compound & space group & case & observed & method & remark & workfunction [eV] \\
\hline
(001)-oriented YCa8 surface & I4/mmm & d_slab = 8.2 Å & - & DFT-LDA & - & 2.5 \\
(110)-oriented Au2Ca2Ba surface & Cmc2_1 & d_slab = 8.3 Å & - & GGA-PBEsol & - & 2.6 \\
(110)-oriented In4Ag surface & I4/m & d_slab = 9.8 Å & - & optB88-vdW & doubtful: the cells may differ in a second way, such as a distortion that only some of them made, so their differences needn't come from the stated change & 4.1 \\
(010)-oriented In5ZnLa6 surface & Cmmm & d_slab = 16.4 Å & - & AM05 & doubtful: the cells may differ in a second way, such as a distortion that only some of them made, so their differences needn't come from the stated change & 2.4 \\
(001)-oriented rocksalt InSe surface & - & d_slab = 8.7 Å & InSe (R3m): work function 4.5 eV ((001) face, XPS secondary-electron cutoff) & vdW-DF-cx & - & 4.5 \\
Zn2InAl2 & - & (100) film, about 10 Å thick (on the ordered crystal's own axes) & - & HSE06 hybrid DFT & - & 4.4 \\
Nb4Mo & I4/m & (110) surface, 10.3 Å film & - & mBEEF & - & 3.7 \\
(010)-oriented InAuMgCa surface & Cmc2_1 & d_slab = 15.6 Å & - & r2SCAN meta-GGA & - & 2.8 \\
(100)-oriented IrRuBaAs2 surface & I-4m2 & d_slab = 6.1 Å & - & GGA-PBEsol & - & 3.9 \\
(100)-oriented Sr2Ba2P2O surface & I4/mmm & d_slab = 7.2 Å & - & r2SCAN+D4 & - & 2.5 \\
V2MoS6 & C2/m & sheet, 1 layer & - & DFT-LDA & - & 5.9 \\
(010)-oriented GaAg2S3 surface & Cc & d_slab = 12.0 Å & - & r2SCAN meta-GGA & - & 6.2 \\
(10-10)-oriented Au5Ba surface & P6/mmm & d_slab = 4.0 Å & - & HISS & - & 4.7 \\
(10-10)-oriented Al2InC surface & P6_3/mmc & d_slab = 13.5 Å & - & GGA-PBEsol & - & 3.6 \\
Sn2Al3RhSc3 & - & (10-10)-oriented film, thickness ≈ 12 Å, indices referred to the ordered cell, Lu substituted for the outermost Sc & - & r2SCAN meta-GGA & - & 3.5 \\
(100)-oriented Pt2IrMo3 surface & P2/m & d_slab = 9.7 Å & - & GGA-PBEsol & - & 5.2 \\
(11-20)-oriented GaZnTi surface & P-6m2 & d_slab = 12.5 Å & - & HSE06 hybrid DFT & - & 4.7 \\
(100)-oriented Ga2TiZr2 surface & P4/mbm & d_slab = 10.5 Å & - & r2SCAN+D3(BJ)-ATM & - & 3.8 \\
(100)-oriented TaHfN surface & P4/nmm & d_slab = 6.5 Å & - & r2SCAN+D3(BJ)+SOC & - & 3.4 \\
(0001)-oriented Sn4Pd2Sb surface & R-3m & d_slab = 9.5 Å & - & HSE06 hybrid DFT & - & 4.1 \\
AlNiCoRu & - & (100)-oriented film, thickness ≈ 7 Å, Ti substituted for the outermost Al & - & r2SCAN meta-GGA & doubtful & 4.4 \\
Y6AlSb2 & P-62m & (10-10) surface, 7.1 Å film & - & HSE06 hybrid DFT & - & 3.0 \\
(010)-oriented YLa5As6 surface & C2/m & d_slab = 6.4 Å & - & r2SCAN meta-GGA & - & 3.3 \\
(110)-oriented Mn2NbZr surface & P4/mmm & d_slab = 8.7 Å & - & GGA-PBEsol & - & 4.3 \\